| crystal | space group | system | method | remark | result | lab value |
|---|---|---|---|---|---|---|
| Cd7Sb | P4/mmm, No. 123 | - | DFT-PBEsol | doubtful | average DOS within approximately ±0.2 eV of the Fermi level 0.409 states/eV per atom | - |
| ordered CdTe0.25S0.25Se0.5 | P3m1, No. 156 | +3% biaxial strain in the (0001) plane | DFT-PBEsol | - | strain perpendicular to the (0001) plane -2.758 % | - |
| SrZrSi2 | Amm2, No. 38 | - | PET-OMat-S (machine-learned potential) | - | volume 23.0 Å^3/atom | - |
| Mo3Si5C8 | P3m1, No. 156 | +1.5% biaxial strain in the (0001) plane | DFT-r2SCAN | - | lattice parameter a 3.148 angstrom; c lattice constant 21.58 angstrom; density 4.701 g cm⁻³; avg. NN distance rNN 1.932 angstrom; shortest bond length from Si to its first coordination sphere 1.897 angstrom; distance from silicon to the furthest atom in its first coordination sphere 1.949 angstrom | - |
| rock-salt silver monochloride | - | +2.4% biaxial strain in the (111) plane | MACE-MPA-0 (machine-learned potential) | - | volume 22.5 Å^3/atom | unstrained AgCl (Fm-3m): volume = 21.33 Å³/atom (diffraction) |
| GeSi5N8 | Pm | -1% uniaxial strain along [010] | GFN1-xTB (tight binding) | - | volume 11.5 Å^3/atom | - |
| TiVO4 | I-4m2, No. 119 | - | DFT-PBEsol | - | net magnetic moment μ 0.16 μB per atom | - |
| cobalt metal | Im-3m, No. 229 | - | DFT-PBE | - | volume 11.0 Å^3/atom | Co (Fm-3m): volume = 11.13 Å³/atom (diffraction) |
| ordered Hf0.25Zr0.75N | Cmmm, No. 65 | - | SevenNet-0 (machine-learned potential) | - | VRH shear modulus G 98.19 GPa; Hill Young's modulus EH 262.4 GPa | - |
| BaAl2 | Fd-3m, No. 227 | - | optB88-vdW | without LO-TO splitting | top zone-centre optical mode 222 cm⁻¹ | - |
| cubic mercury(II) telluride | F-43m, No. 216 | +2.4% uniaxial strain along [001] | MACE-MPA-0+D3(BJ) (machine-learned potential) | without LO-TO splitting | top zone-centre optical mode 107 cm⁻¹ | HgTe (zinc blende, F-43m): highest zone-centre phonon = 116 cm⁻¹ (film, 1.5 K, resonant Raman scattering) |
| PtRhCu2 | R3m | - | SevenNet-l3i5 (machine-learned potential) | - | lowest zone-center optical phonon frequency (negative if imaginary) 65.00 cm⁻¹ | - |
| Ta2Mo4CN5 | P3m1, No. 156 | - | DFT-r2SCAN | - | volume 10.4 Å^3/atom | - |
| ordered MoS0.5Se1.5 | P3m1, No. 156 | +1.2% uniaxial strain along [0001] | DFT-r2SCAN | - | me* 0.65 m0 | - |
| Ge2N2O | Cmc21, No. 36 | - | DFT-PBEsol | - | E_f -0.62 eV per atom | - |
| W4SSe7 | P3m1 | -2% uniaxial strain along [11-20] | GFN1-xTB (tight binding) | doubtful | me* 0.66 m0 | - |
| ordered GaTe0.5Se0.25S0.25 | - | 2D form | SCAN | doubtful | VBM depth below vacuum 5.63 eV | - |
| MgLuIn3Al3 | P-4m2, No. 115 | - | DFT-PBE | doubtful: it includes the strain energy of another functional's geometry | E_f -0.09 eV per atom | - |
| alpha-rhombohedral elemental boron | - | +0.75% uniaxial strain along [1-100] | DFT-r2SCAN | - | lattice parameter a 4.925 angstrom; c lattice constant 12.51 angstrom; density 2.470 g cm⁻³; avg. NN distance rNN 1.721 angstrom; shortest bond length from B to its first coordination sphere 1.668 angstrom; distance from boron to the furthest atom in its first coordination sphere 2.034 angstrom | unstrained B (amorphous): density = 2.3 g/cm³ (298 to 300 K); unstrained B (α-rhombohedral, R-3m): a = 4.91, c = 12.57 Å |
| Fe7Co4Pd3 | P4/mmm, No. 123 | - | DFT-PBE | - | average DOS within approximately ±0.4 eV of the Fermi level 0.801 states/eV per atom; spin polarization ratio near the Fermi energy -61.96 %; maximum spin magnetic moment on a single atom 3.067 Bohr magnetons | - |
| Ba2ZnAsBi | Ima2 | +1.6% uniaxial strain along [100] | MACE-MPA-0 (machine-learned potential) | - | volume 35.3 Å^3/atom | - |
| PtSeTe | P3m1 | P3m1 order with 100% unlike pairs | r²SCAN+rVV10 | - | average DOS within approximately ±0.4 eV of the Fermi level 0.278 states/eV per atom | - |
| Hf5Zr2N7 | C2/m | - | DFT-r2SCAN | - | average DOS within approximately ±0.4 eV of the Fermi level 0.289 states/eV per atom | - |
| Ga6PNAs3Sb | Cm, No. 8 | +0.5% biaxial strain in the (010) plane | MACE-MPA-0 (machine-learned potential) | - | volume 21.9 Å^3/atom | - |
| cubic HfO2 | Fm-3m | at 6 GPa | DFT-r2SCAN | - | lattice parameter a 4.999 angstrom; density 11.19 g cm⁻³; avg. NN distance rNN 2.165 angstrom; shortest bond length from O to its first coordination sphere 2.165 angstrom; distance from oxygen to the furthest atom in its first coordination sphere 2.165 angstrom; relative volume change -2.045 % | HfO2 (cubic, Fm-3m) at ambient pressure: a = 5.11 Å, density = 10.43 g/cm³ |
| lithium hexafluorotitanate | P42/mnm, No. 136 | -4.5% biaxial strain in the (001) plane, other dimensions held | mBJ | - | theoretical smallest valence-to-conduction band gap at the same k-point 5.982 eV | - |
| Ti2CuAl | P4/mmm, No. 123 | - | EAM (force field) | without LO-TO splitting | top zone-centre optical mode 285 cm⁻¹ | - |
| BaSrHf2O6 | P4/mmm | - | HSE06@PBE | - | theoretical band gap 5.45 eV | - |
| Mo4Se3S5 | Cm | -2.4% biaxial strain in the (100) plane | DFT (LDA) | doubtful | me* 0.52 m0 | - |
| Ag2Cd | I4/mmm, No. 139 | - | DFT-PBEsol | doubtful | avg. NN distance rNN 2.834 angstrom | - |
| ordered Ga0.4Al0.6P | I-4m2, No. 119 | - | MACE-MPA-0 (machine-learned potential) | - | volume 20.8 Å^3/atom | - |
| Cu2NiPbS4 | I-4, No. 82 | - | SevenNet-0 (machine-learned potential) | - | bulk modulus K 61 GPa | - |